According to PBE+D3(BJ), Ti2ReMoS8 (space group P3m1, no. 156) has a V/N of 18 Å^3/atom. According to r²SCAN, SnSiO4 (space group Cmmm) (+2.25% shear strain between [001] and [010]) has an average nearest-neighbor distance ⟨dNN⟩ of 1.827 Å, a minimum first-shell distance around Sn of 2.013 Å and a maximum first-shell Sn–neighbour separation r_max of 2.071 Å. According to Stillinger-Weber (force field), ordered HgS0.2Te0.8 (space group R3m, no. 160) has a Voigt–Reuss–Hill shear modulus of 15.48 GPa, an E_Hill of 41.79 GPa, an elastic stiffness c11 of 69.23 GPa, an elastic stiffness c12 of 36.70 GPa, an elastic stiffness c13 of 33.42 GPa and an elastic stiffness c33 of 71.71 GPa. At the PET-MAD-S 1.6 (machine-learned potential) level, Sn6S3SeTe2 (space group C2/m) shows a formation energy per atom of -0.4 eV atom⁻¹. At the r2SCAN+D3(BJ) level, purple gold (AuAl2) shows a bulk modulus K of 124 GPa. According to HSE06@PBE, In3GaSe4 (space group P3m1) (-1% biaxial strain in the (11-20) plane) has a computed band gap of 0.9 eV. At the r²SCAN level, PdTe2 (space group P-3m1) shows a V/N of 25 Å^3/atom. In the lab, it shows a volume of 23.90 Å³/atom (113 K, diffraction). At the PET-OMat-S (machine-learned potential) level, Fe2RuPd2Ni3 (space group Pmm2, no. 25) (+1.5% biaxial strain in the (010) plane) shows a V/N of 13 Å^3/atom. At the PET-OMAD-S (machine-learned potential) level, PbSn4S5 (space group I4/mmm) (remark: without LO-TO splitting) shows a highest-frequency Γ mode without LO–TO splitting of 206 cm⁻¹. At the r2SCAN+rVV10 level, NbWO5 (space group I4mm, no. 107) (at 20 GPa) shows a V/N of 13 Å^3/atom. At the GGA-PBE level, W2HfSnTe8 (space group C2/m, no. 12) shows a V/N of 31 Å^3/atom. According to GGA-PBE, CaMn2As2 (space group P-3m1, no. 164) (-2% biaxial strain in the (0001) plane) has a unit-cell parameter a of 4.076 Å, a c-axis lattice parameter of 7.047 Å, a mass density of 4.910 g/cm³, an average nearest-neighbor distance ⟨dNN⟩ of 2.547 Å, a minimum first-shell distance around Ca of 3.000 Å and a maximum first-shell Ca–neighbour separation r_max of 3.000 Å. Experiment gives unstrained CaMn2As2 (trigonal CaAl2Si2-type, P-3m1) a = 4.238, c = 7.033 Å (300 K, hexagonal setting, powder XRD Rietveld). At the PBE+D3(BJ)-ATM level, rutile titanium dioxide (space group P4_2/mnm, no. 136) (-2.4% uniaxial strain along [001]) (remark: doubtful) shows an electron effective mass of 0.81 m_e. Experiment gives unstrained TiO2 (anatase, I41/amd) an electron mass of 1 m_e (single crystal). According to GGA-PBE, InGa2As3 (space group Imm2, no. 44) (+1% biaxial strain in the (010) plane) has a V/N of 26 Å^3/atom. At the r²SCAN level, antifluorite lithium telluride shows a V/N of 23 Å^3/atom. Experimentally, it has a volume of 22.93 Å³/atom (diffraction). According to PBE+D3(BJ), GeSSe (space group P3m1, no. 156) (+1% uniaxial strain along [1-100]) has an E(ε) − E(0) of 0.787 meV/atom and a stress along the uniaxial loading direction (positive for tension) of 1.207 GPa. According to vdW-DF-C09, Ag2HgSnSe4 (space group I-42m, no. 121) has a formation energy per atom of -0.1 eV atom⁻¹. According to r²SCAN, trigonal Te (space group P3221) (+3.6% uniaxial strain along [0001]) has a computed direct gap Eg,dir of 0.183 eV. In experiments on unstrained Te (P3121), the band gap is 0.33 eV (298 K). At the rev-vdW-DF2 level, cubic strontium titanate (+0.5% uniaxial strain along [111]) shows an E(ε) − E(0) of 0.269 meV/atom and a stress along the uniaxial loading direction (positive for tension) of 1.417 GPa. According to GGA-PBE, an ultrathin sheet of SnBiSbTe4 (-1.5% biaxial strain in its plane) has an E(ε) − E(0) of 3.429 meV/atom and an average in-plane stress (tensile positive) of -1.514 N/m. According to EAM (force field), WMo (space group Cmmm) (-1% biaxial strain in the (010) plane) has a lowest zone-center optical phonon frequency (negative if imaginary) of 158.4 cm⁻¹. According to PBE0, ordered AlAs0.5P0.5 (space group R3m, no. 160) (+1.5% biaxial strain in the (11-20) plane) has a computed band gap of 2.6 eV. According to vdW-DF2, Ti4ZnPbC2 (space group P-6m2, no. 187) has a V/N of 16 Å^3/atom. According to r²SCAN, AlGaCO (space group R3m, no. 160) (at 20 GPa) has a V/N of 11 Å^3/atom.